First-principles data

crystal & symmetry & system & theory & remark & result & experimental value \\
\hline
ordered RbLi2P0.5Sb0.5 & No. 25 & - & PBEsol & doubtful & ε(0) 12 & - \\
LaRh2Pd4 & No. 139 & - & r2SCAN & - & intrinsic resistivity at 300 K 17 μΩ-cm & - \\
AgBS2 & No. 122 & - & SCAN & - & computed E_g^dir 2.507 eV & - \\
BaSi6N8O & Imm2 & -3.6% biaxial strain in the (001) plane & SCAN+rVV10 & - & computed bandgap energy 4.7 eV & - \\
CuTlO2 & No. 166 & - & PET-OMat-S (machine-learned potential) & without LO-TO splitting & maximum zone-center phonon frequency (no LO-TO splitting) 596 cm^-1 & - \\
BaSrCaFeO5 & No. 44 & at p = 2 GPa & r2SCAN & - & computed bandgap energy 0.0 eV & - \\
Be3MgSeTe3 & R3m & - & HSE06 & without LO-TO splitting & maximum zone-center phonon frequency (no LO-TO splitting) 542 cm^-1 & - \\
Ta5Pd2 & No. 139 & - & PBEsol & without LO-TO splitting & maximum zone-center phonon frequency (no LO-TO splitting) 191 cm^-1 & - \\
wolframite NiWO4 & - & biaxial ε_∥ = -1%, (001) plane & r2SCAN+rVV10 & not the ground state & net magnetic moment μ 0.3 μ_B/atom & - \\
Ba2CaTe3 & No. 164 & - & PBEsol & - & computed bandgap energy 1.3 eV & - \\
Ag2CdPbS2Se2 & No. 42 & - & HISS & doubtful & computed bandgap energy 0.6 eV & - \\
LiO8 & No. 8 & [010]–[100] shear strain: +1.5% & r2SCAN+D3(BJ) & - & density of electronic states g(E) within roughly 0.2 eV on either side of the Fermi level 0.282 states/eV per atom & - \\
NbMo2 & Cmcm & at 2 GPa & PBEsol & without LO-TO splitting & maximum zone-center phonon frequency (no LO-TO splitting) 269 cm^-1 & - \\
Nb3In & No. 123 & - & HSE06 & - & computed bandgap energy 0.0 eV & Nb3In (Pm-3n): band gap = 0 eV (a metal, no gap) \\
ordered In0.5Al0.5S & No. 12 & - & r2SCAN & without LO-TO splitting & maximum zone-center phonon frequency (no LO-TO splitting) 534 cm^-1 & - \\
CuPd2In3 & No. 123 & - & PBEsol & - & compression modulus 122 GPa & - \\
FeIr7 & No. 225 & - & mBEEF & not the ground state; doubtful & density of electronic states g(E) within roughly 0.2 eV on either side of the Fermi level 0.736 states/eV per atom & - \\
ordered TiPtGe0.75Si0.25 & No. 38 & - & rev-vdW-DF2 & doubtful & CBM effective mass 0.55 m₀ & - \\
Cr2In & I4/mmm & - & r2SCAN & without LO-TO splitting & maximum zone-center phonon frequency (no LO-TO splitting) 357 cm^-1 & - \\
SrClBr & R-3m & on the lattice of BaClBr & r2SCAN+D3(BJ) & - & computed E_g^dir 5.116 eV & - \\
ordered In0.2Al0.8N & No. 82 & - & PET-OMAD-S (machine-learned potential) & without LO-TO splitting & maximum zone-center phonon frequency (no LO-TO splitting) 695 cm^-1 & - \\
CdSnS3 & No. 62 & - & vdW-DF2 & - & volume per atom 25 A^3/atom & - \\
Ti4N & No. 221 & same cell size and shape as Zr4N & r2SCAN+SOC & doubtful: the cells may be in different spin or electronic states, so their differences needn't come from the stated change & density of electronic states g(E) within roughly 0.2 eV on either side of the Fermi level 1.008 states/eV per atom & - \\
HfV3C4 & Pmm2 & - & r2SCAN & - & mass per unit volume 6.399 g/cm^3; ⟨d_NN⟩ 1.961 Å; lattice parameter along the a axis 3.277 Å; b-axis length 6.570 Å; c-axis length 4.573 Å; mean Hf-site bond distance (CN = 4) 2.160 Å & - \\
GaB2P2Sb & No. 156 & at p = 10 GPa & PBEsol & - & volume per atom 15 A^3/atom & - \\
Al3B2As5 & No. 160 & - & PBEsol & - & volume per atom 19 A^3/atom & - \\
Ca2La4Hf2ON & No. 139 & - & r2SCAN & - & ΔE_f -0.6 eV/atom & - \\
In2ZnSnN4 & No. 6 & - & HSEsol & - & computed E_g^dir 0.533 eV & - \\
ordered Cd0.5Hg0.5Se0.25S0.5Te0.25 & No. 6 & ε_[010] = -1%, uniaxial & PBEsol & - & volume per atom 28 A^3/atom & - \\
Li3CrMo2O6 & No. 12 & - & HSE06 & not the ground state; doubtful & largest atomic spin magnetic moment 2.699 μ_B & - \\
InGeTe3 & P-31m & - & rVV10 & - & compression modulus 32 GPa & - \\
Hf4CB3 & No. 123 & - & HSE06 & - & computed bandgap energy 0.0 eV & - \\